First-principles data

| Formula | Space group | Case | Method | Remark | Result | experiment |
|---|---|---|---|---|---|---|
| zircon (ZrSiO4) | - | geometry optimized with r2SCAN | DFT-HSE06 | on the structure from r²SCAN, of the electrons alone, at long wavelengths | optical index n 1.92; Δn 0.0543 | refractive index 2 (zircon), size of the birefringence 0.055 (zircon, at 589 nm) |
| jadarite NaLiHSiB3O8 | - | - | r2SCAN+rVV10 | - | a 6.698 angstrom; length of lattice vector b 13.741 angstrom; c lattice constant 7.608 angstrom; interaxial angle β 123.98 degrees | - |
| Ru2Ge3 | P-4c2 | - | AM05 | - | formation enthalpy -0.39 eV per atom | - |
| potassium oxide K2O2 | Cmce | - | HSEsol | - | theoretical band gap 4.08 eV | - |
| α-VIr | Cmmm | - | r2SCAN+D3 | - | spin magnetic moment of V 0.00 Bohr magnetons | - |
| antifluorite K2Te | - | - | optB88-vdW | - | formation enthalpy -1.11 eV per atom | - |
| K3SmAs2S8 | C2/c | geometry from r2SCAN plus rVV10 nonlocal correlation | mBJ | 4f levels left out | theoretical lowest direct bandgap 2.85 eV | band gap 2.2 eV (UV/vis/NIR spectroscopy) |
| cubic BP | - | - | r2SCAN+rVV10 | - | polycrystalline shear modulus G 174 GPa; polycrystalline elastic modulus E 390 GPa; orientation-averaged Poisson's ratio 0.121; single-crystal elastic constant C11 362 GPa; single-crystal elastic constant C12 75.8 GPa; single-crystal elastic constant C13 75.8 GPa | shear modulus 136 GPa, Young's modulus 324 GPa, Poisson's ratio 0.19, C11 354 GPa (single crystal, picosecond interferometry at room temperature), C12 100 GPa (293 K) |
| lithium zinc tin selenide Li2ZnSnSe4 | Pc | geometry optimized with r2SCAN | GLLB-SC | - | theoretical band gap 2.95 eV | band gap 2.0 eV (powder, diffuse reflectance) |
| hexagonal La2O2S | - | - | BEEF-vdW | - | a 4.082 angstrom; c lattice constant 6.994 angstrom | a = 4.049, c = 6.939 Å (single crystal) |
| Pb5S2I6 | C2/m | - | r2SCAN+rVV10 | - | binding energy per atom relative to free atoms 3.06 eV per atom | - |
| witherite (BaCO3) | Pnma | - | B3LYP | - | theoretical lowest direct bandgap 6.52 eV | - |
| rock-salt NaF | Fm-3m | - | DFT-r2SCAN | - | cell volume per atom 12.0 Å³/atom | volume 12.49 Å³/atom (341 K, diffraction) |
| HfAg | P4/nmm | - | vdW-DF2 | - | cell volume per atom 21.2 Å³/atom | - |
| CaWO4 | I41/a | - | PBE0 | of the electrons alone, at long wavelengths | optical index n 1.84; Δn 0.00932 | refractive index 1.9263 (tetragonal, at 589 nm, 302 K), size of the birefringence 0.016 (scheelite, at 589 nm, natural) |
| defect chalcopyrite CdGa2S4 | I-4 | - | revPBE | - | theoretical band gap 2.05 eV | band gap 3.44 eV (defect chalcopyrite, 298 K) |
| spinel ZnCr2Se4 | - | - | DFT-PBEsol | - | a 10.396 angstrom | a = 10.443 Å (cubic) |
| alpha-Sb2O3 | - | - | DFT-PBE | - | theoretical band gap 3.44 eV | band gap 4.2 eV (senarmontite) |
| chromium silicide Cr5Si3 | I4/mcm | - | PBE+D3 | - | a 8.981 angstrom; c lattice constant 4.527 angstrom | a = 9.17, c = 4.636 Å (tetragonal, X-ray diffraction) |
| B2 CoAl | - | - | B3LYP | - | bulk modulus B_0 129 GPa | bulk modulus 162 GPa |
| silver tungsten oxide Ag2WO4 | Pnn2 | - | DFT-PBE | - | theoretical lowest direct bandgap 1.69 eV | optical gap 3.22 eV (at an unstated temperature, on a commercial sample) |
| NaBH4 | P42/nmc | - | vdW-DF2 | - | bulk modulus B_0 21 GPa | bulk modulus 22.2 GPa (tetragonal) |
| chalcopyrite CuGaS2 | - | - | rev-vdW-DF2 | without LO-TO splitting | maximum zone-center phonon frequency (no LO-TO splitting) 346 cm-1 | highest zone-centre phonon 372 cm⁻¹ (chalcopyrite, Raman spectroscopy) |
| filled skutterudite CeRu4P12 | - | - | OFR2 | - | magnetic moment 0.00 μ_B/atom | - |
| monoclinic NaSbS2 | C2/c | - | r2SCAN+D3 | - | cell volume per atom 23.5 Å³/atom | NaSbS2 (P-1): volume 23.95 Å³/atom (diffraction) |
| bismuth magnesium vanadium oxide BiMg2VO6 | Pnma | - | r2SCAN+D4 | - | total (electronic + ionic) dielectric constant 12.1 | - |
| scheelite LiLuF4 | - | - | revPBE+D3 | - | formation enthalpy -3.65 eV per atom | - |
| Na2SO3 | P-3 | - | HSE06+D3 | - | cell volume per atom 12.5 Å³/atom | volume 13.10 Å³/atom (diffraction) |
| fayalite (Fe2SiO4) | - | - | optB86b-vdW | - | spin magnetic moment of Fe 3.36 Bohr magnetons | ordered moment 4 μB (for Fe, 4.2 K, Fe II site) |
| MnAl2O4 spinel | Fd-3m | - | B3LYP | - | cell volume per atom 10.0 Å³/atom | - |
| cubic RbBH4 | F-43m | - | PBE0 | - | polycrystalline shear modulus G 7.67 GPa; polycrystalline elastic modulus E 19.1 GPa; orientation-averaged Poisson's ratio 0.248; single-crystal elastic constant C11 28.6 GPa; single-crystal elastic constant C12 4.7 GPa; single-crystal elastic constant C13 4.7 GPa | - |
| FePS3 | C2/m | - | B3LYP | it relaxed far from the starting structure | spin magnetic moment of Fe 3.53 Bohr magnetons | ordered moment 4.52 μB (monoclinic layered, single crystal, for Fe, 2 K, single-crystal neutron diffraction) |